| formula | symmetry | system | theory | remark | volume per atom [Å³ per atom] | experiment |
|---|---|---|---|---|---|---|
| FeSi-type RuSi | - | +1.5% (001) biaxial strain | DFT-r2SCAN | - | 13.2 | - |
| tetragonal BaTiO<sub>3</sub> | - | +1.5% (001) biaxial strain | rigid-ion Morse (force field) | doubtful | 13.0 | unstrained BaTiO3 (P4mm): volume = 12.81 Å³/atom (298 K, diffraction) |
| monoclinic IrNi<sub>3</sub>Si<sub>4</sub> | Pm | - | SevenNet-l3i5 (machine-learned potential) | - | 12.9 | - |
| tetragonal Ba<sub>2</sub>TiSnO<sub>6</sub> | P4mm | -1% (001) biaxial strain | PET-MAD-S 1.6 (machine-learned potential) | - | 13.4 | - |
| rhombohedral SrAl<sub>2</sub>ZrO<sub>6</sub> | R32 | - | SevenNet-0 (machine-learned potential) | - | 10.5 | - |
| hexagonal GaTe | P6<sub>3</sub>/mmc | - | rev-vdW-DF2 | doubtful | 30.8 | GaTe (C2/m): volume = 29.94 Å³/atom (diffraction) |
| rock-salt HfN | Fm-3m | - | MS2 | - | 11.4 | volume = 11.53 Å³/atom (diffraction) |
| orthorhombic W<sub>2</sub>CoB<sub>2</sub> | Immm | uniaxially strained by +1% along [100] | PET-OMAD-S (machine-learned potential) | - | 10.1 | unstrained W2CoB2 (Immm): volume = 10.26 Å³/atom (diffraction) |
| monoclinic SnGeGaSb<sub>3</sub>Te<sub>8</sub> | Pm | uniaxially strained by -2.4% along [010] | DFT (LDA) | - | 28.5 | - |
| cubic MnFeCoSn | F-43m | uniaxially strained by -2.25% along [110] | PET-OMat-S (machine-learned potential) | - | 13.2 | - |
| orthorhombic IrPtO<sub>4</sub> | Pmmm | -1% (001) biaxial strain | DFT-PBE | - | 11.0 | - |
| La4P2O3 | P-6m2 | - | DFT-PBE | - | 22.4 | - |